Simulation summary

- InScO3 (C2/m), (100) surface, 17.2 Å film: GGA-PBEsol surface energy 1.0 J/m2
- δ′-dititanium nitride, C$_{N}$ center, 1 of 10 replaced: DFT-LDA (remark: doubtful: it includes the strain energy of another functional's geometry) substitution energy 2.9 eV
- B2 ScAl (Pm$\bar{3}$m): GGA-PBEsol density of states within about 0.4 eV of the Fermi level 0.491 states/eV per atom
- ZrVC$_{2}$ (P4/mmm), (110) face, 6.7 Å thin film: GGA-PBEsol work function 3.4 eV
- TaNbAsP (Imm2), V$_{P}^{0}$ center, 36-atom host supercell: vdW-DF-cx density of states within about 0.4 eV of the Fermi level 0.334 states/eV per atom
- SbVO$_{4}$ (I$\bar{4}$m2), (100) face, 3.9 Å thin film: GGA-PBEsol electron affinity 4.3 eV
- ZrTa$_{2}$Mo$_{3}$C$_{6}$ (P2/m): PW91 calculated band gap 0.0 eV
- GaS (gallium(II) sulfide) (R$\bar{3}$m), V$_{S}^{0}$ center, supercell size: 28 atoms, chemical potential limit: S-rich: PBE+D3(BJ) formation energy 3.1 eV
- InAlB$_{2}$Sb$_{4}$ (Cm), (010) face, 10.1 Å thin film: r²SCAN calculated smallest direct gap 0.489 eV
- A7 antimony, (11$\bar{2}$0) face, 8.7 Å thin film: GGA-PBEsol surface energy 0.5 J/m2
- CdZn$_{2}$SSe$_{2}$ (P3m1), (11$\bar{2}$0) face, 6.0 Å thin film: PBEsol+D3 ionization energy 5.7 eV
- Ni$_{3}$Al$_{5}$ (C2/m): EAM (force field) bulk modulus 87 GPa
- Zr2TiNbN4 (C2/m), (010) surface, 7.9 Å film: r²SCAN work function 2.9 eV
- pyrochroite H$_{2}$MnO$_{2}$, 2D sheet, 1-layer slab: HSE (remark: not the ground state) calculated band gap 1.9 eV
- Sc$_{2}$InGaO$_{6}$ (R3), V$_{In}^{0}$ center, 40-atom cell, μ$_{i}$ = μ$_{i}$(pure element): MACE-MPA-0 (machine-learned potential) formation energy 7.2 eV
- zinc-blende beryllium sulfide (F$\bar{4}$3m), V$_{S}^{0}$ center, 54-atom host supercell: r²SCAN mean outward shift of the defect site's first shell of neighbours -0.096 Å, largest shift of a host atom 0.096 Å
- TaWMo2P4 (Amm2): MACE-MPA-0 (machine-learned potential) bulk modulus 240 GPa
- ordered NbS$_{1.25}$Se$_{0.75}$ (P3m1), Cl$_{S}$ center (site 4 of 5), 20% Cl substitution: GFN1-xTB (tight binding) (remark: doubtful: the average over energy may be far from the value at the Fermi level itself, and can even change the other way) density of states within about 0.4 eV of the Fermi level 0.915 states/eV per atom
- TiMoS$_{3}$Te (P3m1), V$_{S}^{0}$ center (site 1 of 3), 24-atom cell, μ$_{i}$ = μ$_{i}$(pure element): PET-OMat-S (machine-learned potential) (remark: doubtful: it includes the strain energy of another functional's geometry) formation energy 1.3 eV
- ordered Ge$_{0.0625}$Si$_{0.9375}$ (Cm), In$_{Si}$ center (site 3 of 15), 1 of 45 replaced: WC (remark: doubtful: it includes the strain energy of another functional's geometry) substitution energy 0.9 eV
- LaIrSi3 (I4mm), (100) surface, 8.5 Å film: GGA-PBEsol density of states within about 0.2 eV of the Fermi level 0.479 states/eV per atom
- In$_{3}$PAsSb (Cm): DFT-LDA (remark: doubtful: it includes the strain energy of another functional's geometry) formation energy -0.1 eV/atom
- alpha-magnesium hydride, In$_{Mg}$ center, 1 of 16 replaced: r²SCAN lattice constant a 4.503 Å, lattice constant c 3.021 Å, mean distance from the doped site to its 6 nearest neighbours 2.054 Å, change in volume per atom 2.429 %
- Co$_{5}$Pd (Cm), V$_{Co}^{0}$ center (site 4 of 5), supercell size: 36 atoms, chemical potential limit: Pd-rich: r²SCAN (remark: doubtful: it includes the strain energy of another functional's geometry) formation energy 1.8 eV
- PtCu$_{5}$ (C2/m), (100) face, 5.2 Å thin film: MACE-MPA-0 (machine-learned potential) surface energy 1.4 J/m2
- ThGa2 (I41/amd), In substituting for Ga, under +1.6% of biaxial strain in the (001) plane, 25% In: DFT-LDA calculated gap between filled and empty levels 0.000 eV
- LiSbF$_{2}$Br$_{2}$ (Pmn2$_{1}$), (100) face, 3.9 Å thin film: PBE0@PBE calculated band gap 4.8 eV
- Sn$_{3}$ZnO$_{4}$ (Pmm2), V$_{O}^{0}$ center (next to 4 Sn), 32-atom host supercell: PBE+D3(BJ) mean outward shift of the defect site's first shell of neighbours -0.065 Å, largest shift of a host atom 0.086 Å
- ordered WS$_{1.5}$Se$_{0.5}$ (Pm), 2D sheet, 2 layers thick: rev-vdW-DF2 (remark: doubtful) electron affinity 3.5 eV
- InSbSe$_{3}$ (R3m), 2D sheet, 1-layer slab: r2SCAN+D4 calculated band gap 1.0 eV; vs experimental value: bulk InSbSe3 (Pnma): band gap = 0.92 eV (optical measurement)
- HfWO$_{5}$ (Pm), N$_{O}$ center (site 2 of 5), 20% N substitution: RPBE (remark: doubtful) density of states within about 0.4 eV of the Fermi level 0.572 states/eV per atom
- WMoN2 (P-3m1): GGA-PBE density of states within about 0.4 eV of the Fermi level 0.447 states/eV per atom